## ZnLaSi [No. 187]
linear response in r2SCAN results
r2SCAN electron-phonon coupling strength: 0.61

## Al2AuCuTe4 [No. 82], temperature: 300
r²SCAN results
c-axis lattice thermal conductivity at 300 K from the Boltzmann transport equation with r2SCAN: 1.00 W/mK

## MgZn4Te5 [I-4]
HSEsol results
ε_s: 9.3

## Pb4SrSe5 [No. 166]
HSE results
calculated smallest direct band-gap energy E_g,dir: 1.12 eV

## SrTl2O2 [No. 164]
r²SCAN results
average volume per atom: 21.3 A^3/atom

## rhombohedral bismuth ferrite [No. 161]
r2SCAN+U results
remark: without LO-TO splitting
highest phonon wavenumber at q = 0 (without LO–TO splitting): 654 1/cm
observed: highest zone-centre phonon = 598.84 cm⁻¹ (R3c, E mode, highest Raman-active mode)

## GaAl4As5 [P21]
HSE results
magnetization M: 0.00 μ_B/atom

## Mo3Ta3N4 [No. 38]
GGA-PBEsol results
K_0: 338 GPa

## cinnabar mercury telluride [No. 152], temperature: 300
Boltzmann equation in r2SCAN+rVV10 results
mean relative phonon linewidth at 300 K (BTE, r2SCAN): 9.20 %

## Au6Sc5LuSb8 [No. 82]
r2SCAN+rVV10 results
calculated band gap: 0.64 eV

## Pt7Se8 [P-3m1], spin-orbit: if heavy
the Boltzmann equation for a metal (on r2SCAN's electron-phonon coupling, with PBEsol's spin-orbit correction) results
resistivity due to phonon scattering at 300 K, calculated with the r2SCAN functional and any correction for spin-orbit interaction: 34.40 micro-ohm cm
lowest principal resistivity ρ_min at 300 K (phonon scattering only): 24.21 micro-ohm cm
electrical resistivity anisotropy ratio (max/min): 8.96
r2SCAN electron mean free path at 300 K, including any spin-orbit correction: 5.4 nm
τ_Drude (300 K, r2SCAN, SOC-corrected where applicable): 10.4 fs
ρ(300 K) for 8 nm × 8 nm wire (r2SCAN, SOC-corrected where applicable): 34.9 micro-ohm cm

## Sn2Tl2S5 [No. 15]
r2SCAN+rVV10 results
average volume per atom: 26.0 A^3/atom
observed: volume = 25.97 Å³/atom (diffraction)

## (01-18) Cu2PmBS4 surface [No. 152]
r²SCAN results
γ_surf: 0.66 J m⁻²

## Al2NiDy2Ca2Sr2O11 [No. 12]
r²SCAN results
ΔH_f: -3.20 eV/atom

## CdBi2Se4 [No. 227]
r²SCAN results
modulus of rigidity (G): 14 GPa
E: 40 GPa

## CdGe6Te7 [No. 146], temperature: 300
Boltzmann equation in r2SCAN+rVV10 results
BTE-calculated mean phonon thermal conductivity κ_ph at 300 K using the r²SCAN functional: 0.92 W/mK
worst-direction phonon thermal conductivity k_ph at 300 K (Boltzmann transport, r2SCAN): 0.67 W/mK
max/min LTC anisotropy at 300 K (DFT-r2SCAN + BTE): 1.54
mean relative phonon linewidth at 300 K (BTE, r2SCAN): 2.90 %

## Ga2ZnON2 [No. 36]
HSE results
calculated band gap: 2.86 eV

## MgLi2F4 [No. 166]
rev-vdW-DF2 results
ΔH_f: -3.26 eV/atom

## MoTiNa2O6 [No. 146]
r2SCAN+U results
modulus of rigidity (G): 28 GPa
E: 78 GPa

## ThCr2Si2-type Co2ScSi2
GGA-PBEsol results
calculated band gap: 0.00 eV

## barium digermanate [No. 64]
HSE results
largest principal value of the lattice thermal conductivity tensor at 300 K (HSE06, phonon BTE): 5.73 W/mK

## Os4ReTi5 [No. 166]
r²SCAN results
minimum over directions of the r2SCAN phonon-limited resistivity ρ at 300 K: 4.95 micro-ohm cm
r2SCAN electrical resistivity anisotropy ratio (max/min): 1.10
phonon-limited electrical resistivity at 77 K from the Ziman formula: 0.62 micro-ohm cm
r2SCAN phonon-limited TCR at 300 K: 0.383 % per K
Drude momentum relaxation time at T = 300 K calculated with r²SCAN: 37.8 fs
unscreened plasma frequency ω_p from the r²SCAN functional: 5.03 eV

## CuAs2 [No. 14], temperature: 300
r²SCAN results
c-axis lattice thermal conductivity at 300 K from the Boltzmann transport equation with r2SCAN: 2.43 W/mK

## ZnMgAsI [No. 164], temperature: 300
Boltzmann equation in r2SCAN+rVV10 results
BTE-calculated mean phonon thermal conductivity κ_ph at 300 K using the r²SCAN functional: 2.05 W/mK
worst-direction phonon thermal conductivity k_ph at 300 K (Boltzmann transport, r2SCAN): 0.66 W/mK
max/min LTC anisotropy at 300 K (DFT-r2SCAN + BTE): 4.12
mean relative phonon linewidth at 300 K (BTE, r2SCAN): 4.36 %
Wigner coherence term as a fraction of the total lattice thermal conductivity at 300 K (r2SCAN, Boltzmann transport): 9.47 %

## (102) ZnNi2Mn3 surface [No. 123]
r²SCAN results
γ_surf: 1.84 J m⁻²

## VP2O7 [No. 43]
r2SCAN+U results
magnetization M: 0.00 μ_B/atom

## Ca4SbBr5 [No. 141]
DD-r2SCANH with spin-orbit coupling results
E_g^dir − E_g (DD-r2SCANH): 0.00 eV

## Mg5Tl2Ga [I4/mcm], (211) surface
r²SCAN results
γ_surf: 0.63 J m⁻²

## CuTlO [No. 119], temperature: 600, bands: hse06, carriers: holes, doping: 19
AMSET without the carriers' screening of phonons (r2SCAN's bands fitted to HSE06's, with spin-orbit coupling) results
hole mobility at 600 K (AMSET): 3 cm²/Vs
second-best-axis μ_p at 600 K computed with AMSET: 4 cm²/Vs
Fröhlich scattering fraction for holes in the impurity-free crystal at 600 K: 98 %
intrinsic hole–polar-phonon scattering rate at 600 K: 312.5 per ps
hole mobility at p = 10¹⁹ cm⁻³ and 600 K (AMSET): 3 cm²/Vs
AMSET electrical conductivity at 600 K for a hole concentration of 10¹⁹ cm⁻³: 5 S/cm

## NaCoPtO4 [P4122]
r²SCAN results
modulus of rigidity (G): 52 GPa
E: 141 GPa

## (100) SnRhMgSc surface [No. 216]
r²SCAN results
work function: 3.44 eV

## Ti2CO [No. 166]
r²SCAN results
magnetization M: 0.00 μ_B/atom